First-principles data

According to SevenNet-l3i5 (machine-learned potential), Y2Cu2Sn2Se5S (#1) has a V/N of 24 Å3/atom.
According to DFT (PBEsol), MgCd2Hg2Te5 (Imm2) has a V/N of 34 Å3/atom.
At the HSE06+D3(BJ) level, GeSnS3Te (P3m1) (-1.5% biaxial strain in the (0001) plane) shows a V/N of 21 Å3/atom.
According to r2SCAN meta-GGA, BaIr2As2 (I4/mmm) has a V/N of 21 Å3/atom.
According to DFT (PBEsol), RuB (#194) has a V/N of 10 Å3/atom.
At the BEEF-vdW level, Rh2AgZn3 (#65) shows a V/N of 15 Å3/atom.
At the DFT (PBEsol) level, Rh4As4SeS3 (#8) shows a V/N of 17 Å3/atom.
At the DFT (PBEsol) level, CuAl2Se4 (#121) shows a V/N of 23 Å3/atom.
At the r2SCAN+rVV10 level, Mn2AlB2 MAB phase (uniaxial strain ε = -1% along [100]) shows a V/N of 9 Å3/atom. Measurements on unstrained Mn2AlB2 (Cmmm) find a volume of 9.35 Å³/atom (diffraction).
According to PET-OMat-S (machine-learned potential), NaGeCl3 (#161) has a V/N of 32 Å3/atom.
At the r2SCAN+D3(BJ) level, CdI2-type HfSe2 (uniaxial strain ε = +1% along [0001]) shows a V/N of 25 Å3/atom.
According to DFT (PBEsol), MgZrTeO6 (#149) (+1% biaxial strain parallel to (11-20)) has a V/N of 12 Å3/atom.